Calculated properties

When sulvanite-type Cu3TaS4 (space group P-43m) is calculated with r²SCAN, the orientation-averaged linear expansion coefficient α(300 K) is 14.4 ×10⁻⁶ K⁻¹, the mean CLTE, 300 K to 1000 K is 15.1 ×10⁻⁶ K⁻¹, the fully quasi-harmonic thermal expansion coefficient at room temperature is 15.4 ×10⁻⁶ K⁻¹, the mean Gruneisen coefficient γ(300 K) is 0.99, the thermal pressure coefficient γ<sub>V</sub> at room temperature is 1.8 MPa/K and the zero-point volume expansion is 0.62 % of volume.

We ran r²SCAN on SrAu<sub>3</sub>In<sub>3</sub> (space group Pmmn) and found that its orientation-averaged linear expansion coefficient α(300 K) is 18.2 ×10⁻⁶ K⁻¹, its fully quasi-harmonic thermal expansion coefficient at room temperature is 21.0 ×10⁻⁶ K⁻¹, its mean Gruneisen coefficient γ(300 K) is 2.22, its thermal pressure coefficient γ<sub>V</sub> at room temperature is 3.9 MPa/K, its zero-point volume expansion is 0.37 % of volume and its volume V at room temperature is 23.86 Å³ per atom.

When MgCd3Te4 (space group P-43m) is calculated with r²SCAN+rVV10, the orientation-averaged linear expansion coefficient α(300 K) is 4.8 ×10⁻⁶ K⁻¹, the mean CLTE, 300 K to 1000 K is 5.1 ×10⁻⁶ K⁻¹, the fully quasi-harmonic thermal expansion coefficient at room temperature is 5.0 ×10⁻⁶ K⁻¹, the mean Gruneisen coefficient γ(300 K) is 0.50, the thermal pressure coefficient γ<sub>V</sub> at room temperature is 0.59 MPa/K and the zero-point volume expansion is 0.31 % of volume.

When GeSe<sub>2</sub> (space group Fdd2) is calculated with r²SCAN+rVV10, the orientation-averaged linear expansion coefficient α(300 K) is 11.7 ×10⁻⁶ K⁻¹, the mean CLTE, 300 K to 1000 K is 12.0 ×10⁻⁶ K⁻¹, the fully quasi-harmonic thermal expansion coefficient at room temperature is 12.6 ×10⁻⁶ K⁻¹, the mean Gruneisen coefficient γ(300 K) is 0.52, the thermal pressure coefficient γ<sub>V</sub> at room temperature is 0.69 MPa/K and the zero-point volume expansion is 0.30 % of volume. Experimentally, GeSe2 (amorphous) has a linear thermal expansion coefficient of 16 10⁻⁶/K (300 to 500 K, glass, below Tg).

We ran r²SCAN on full-Heusler Co<sub>2</sub>FeGe and found that its orientation-averaged linear expansion coefficient α(300 K) is 9.7 ×10⁻⁶ K⁻¹, its mean CLTE, 300 K to 1000 K is 10.3 ×10⁻⁶ K⁻¹, its fully quasi-harmonic thermal expansion coefficient at room temperature is 10.2 ×10⁻⁶ K⁻¹, its electronic part of the thermal expansion is -0.1 ×10⁻⁶ K⁻¹, its mean Gruneisen coefficient γ(300 K) is 1.83 and its thermal pressure coefficient γ<sub>V</sub> at room temperature is 6.0 MPa/K.

We ran r²SCAN on Ni<sub>2</sub>HfGa (space group Fm-3m) and found that its orientation-averaged linear expansion coefficient α(300 K) is 12.2 ×10⁻⁶ K⁻¹, its mean CLTE, 300 K to 1000 K is 12.6 ×10⁻⁶ K⁻¹, its fully quasi-harmonic thermal expansion coefficient at room temperature is 13.1 ×10⁻⁶ K⁻¹, its electronic part of the thermal expansion is 0.1 ×10⁻⁶ K⁻¹, its mean Gruneisen coefficient γ(300 K) is 2.15 and its thermal pressure coefficient γ<sub>V</sub> at room temperature is 6.3 MPa/K.

We ran r²SCAN on Fe<sub>5</sub>B<sub>3</sub> (space group I4/mcm) and found that its orientation-averaged linear expansion coefficient α(300 K) is 7.6 ×10⁻⁶ K⁻¹, its mean CLTE, 300 K to 1000 K is 8.8 ×10⁻⁶ K⁻¹, its fully quasi-harmonic thermal expansion coefficient at room temperature is 7.8 ×10⁻⁶ K⁻¹, its electronic part of the thermal expansion is -0.1 ×10⁻⁶ K⁻¹, its mean Gruneisen coefficient γ(300 K) is 1.35 and its thermal pressure coefficient γ<sub>V</sub> at room temperature is 4.9 MPa/K.

We ran r²SCAN on Hf<sub>2</sub>ZrN<sub>2</sub> (space group R-3m) and found that its orientation-averaged linear expansion coefficient α(300 K) is 6.3 ×10⁻⁶ K⁻¹, its mean CLTE, 300 K to 1000 K is 7.2 ×10⁻⁶ K⁻¹, its fully quasi-harmonic thermal expansion coefficient at room temperature is 6.5 ×10⁻⁶ K⁻¹, its mean Gruneisen coefficient γ(300 K) is 1.63, its thermal pressure coefficient γ<sub>V</sub> at room temperature is 4.0 MPa/K and its zero-point volume expansion is 0.47 % of volume.

When Ba<sub>3</sub>Si<sub>4</sub> (space group P4<sub>2</sub>/mnm) is calculated with r²SCAN, the orientation-averaged linear expansion coefficient α(300 K) is 13.0 ×10⁻⁶ K⁻¹, the fully quasi-harmonic thermal expansion coefficient at room temperature is 13.8 ×10⁻⁶ K⁻¹, the electronic part of the thermal expansion is -0.3 ×10⁻⁶ K⁻¹, the mean Gruneisen coefficient γ(300 K) is 1.10, the thermal pressure coefficient γ<sub>V</sub> at room temperature is 1.4 MPa/K and the zero-point volume expansion is 0.41 % of volume.

When rhombohedral Bi (space group R-3m) is calculated with r²SCAN+rVV10, the orientation-averaged linear expansion coefficient α(300 K) is 12.5 ×10⁻⁶ K⁻¹, the fully quasi-harmonic thermal expansion coefficient at room temperature is 14.2 ×10⁻⁶ K⁻¹, the mean Gruneisen coefficient γ(300 K) is 0.99, the thermal pressure coefficient γ<sub>V</sub> at room temperature is 1.1 MPa/K, the zero-point volume expansion is 0.14 % of volume and the volume V at room temperature is 35.91 Å³ per atom. In the lab, Bi (R-3m) shows a linear thermal expansion coefficient of 13.4 10⁻⁶/K (polycrystal, 298 K, CRC Handbook value), a Grüneisen parameter of 1.11 (thermodynamic) and a volume of 34.99 Å³/atom (4 K, diffraction).

When FeO (space group C2/c) is calculated with r²SCAN+U, the orientation-averaged linear expansion coefficient α(300 K) is 11.0 ×10⁻⁶ K⁻¹, the mean CLTE, 300 K to 1000 K is 12.3 ×10⁻⁶ K⁻¹, the fully quasi-harmonic thermal expansion coefficient at room temperature is 11.8 ×10⁻⁶ K⁻¹, the mean Gruneisen coefficient γ(300 K) is 1.51, the thermal pressure coefficient γ<sub>V</sub> at room temperature is 5.1 MPa/K and the zero-point volume expansion is 0.75 % of volume. When FeO (wustite, Fm-3m) is measured, the linear thermal expansion coefficient is 12 10⁻⁶/K (296 K).

We ran r²SCAN on antiperovskite Ti<sub>3</sub>InC (space group Pm-3m) and found that its orientation-averaged linear expansion coefficient α(300 K) is 7.1 ×10⁻⁶ K⁻¹, its mean CLTE, 300 K to 1000 K is 8.2 ×10⁻⁶ K⁻¹, its fully quasi-harmonic thermal expansion coefficient at room temperature is 7.3 ×10⁻⁶ K⁻¹, its electronic part of the thermal expansion is 0.2 ×10⁻⁶ K⁻¹, its mean Gruneisen coefficient γ(300 K) is 1.39 and its thermal pressure coefficient γ<sub>V</sub> at room temperature is 3.3 MPa/K.

When ordered AlSb<sub>0.5</sub>As<sub>0.5</sub> (space group I-42d) is calculated with r²SCAN+rVV10, the orientation-averaged linear expansion coefficient α(300 K) is 4.5 ×10⁻⁶ K⁻¹, the mean CLTE, 300 K to 1000 K is 5.2 ×10⁻⁶ K⁻¹, the fully quasi-harmonic thermal expansion coefficient at room temperature is 4.6 ×10⁻⁶ K⁻¹, the mean Gruneisen coefficient γ(300 K) is 0.62, the thermal pressure coefficient γ<sub>V</sub> at room temperature is 0.89 MPa/K and the zero-point volume expansion is 0.41 % of volume.

When LaRu<sub>2</sub>Al<sub>2</sub>B (space group P4/mmm) is calculated with r²SCAN, the orientation-averaged linear expansion coefficient α(300 K) is 7.3 ×10⁻⁶ K⁻¹, the mean CLTE, 300 K to 1000 K is 8.1 ×10⁻⁶ K⁻¹, the fully quasi-harmonic thermal expansion coefficient at room temperature is 7.5 ×10⁻⁶ K⁻¹, the electronic part of the thermal expansion is 0.1 ×10⁻⁶ K⁻¹, the mean Gruneisen coefficient γ(300 K) is 1.35 and the thermal pressure coefficient γ<sub>V</sub> at room temperature is 2.9 MPa/K.

When chalcopyrite AgGaTe<sub>2</sub> is calculated with r²SCAN+rVV10, the orientation-averaged linear expansion coefficient α(300 K) is 7.4 ×10⁻⁶ K⁻¹, the mean CLTE, 300 K to 1000 K is 7.7 ×10⁻⁶ K⁻¹, the fully quasi-harmonic thermal expansion coefficient at room temperature is 7.8 ×10⁻⁶ K⁻¹, the mean Gruneisen coefficient γ(300 K) is 0.81, the thermal pressure coefficient γ<sub>V</sub> at room temperature is 1.1 MPa/K and the zero-point volume expansion is 0.32 % of volume. In the lab, AgGaTe2 (I-42d) shows a linear thermal expansion coefficient of 4.2 10⁻⁶/K.

We ran r²SCAN on Cr2AlC MAX phase (space group P63/mmc) and found that its orientation-averaged linear expansion coefficient α(300 K) is 9.4 ×10⁻⁶ K⁻¹, its mean CLTE, 300 K to 1000 K is 11.1 ×10⁻⁶ K⁻¹, its fully quasi-harmonic thermal expansion coefficient at room temperature is 9.7 ×10⁻⁶ K⁻¹, its electronic part of the thermal expansion is 0.1 ×10⁻⁶ K⁻¹, its mean Gruneisen coefficient γ(300 K) is 1.51 and its thermal pressure coefficient γ<sub>V</sub> at room temperature is 4.4 MPa/K. Experimentally, Cr2AlC (P63/mmc) has a linear thermal expansion coefficient of 13.3 10⁻⁶/K (211 MAX phase, polycrystal, dilatometry).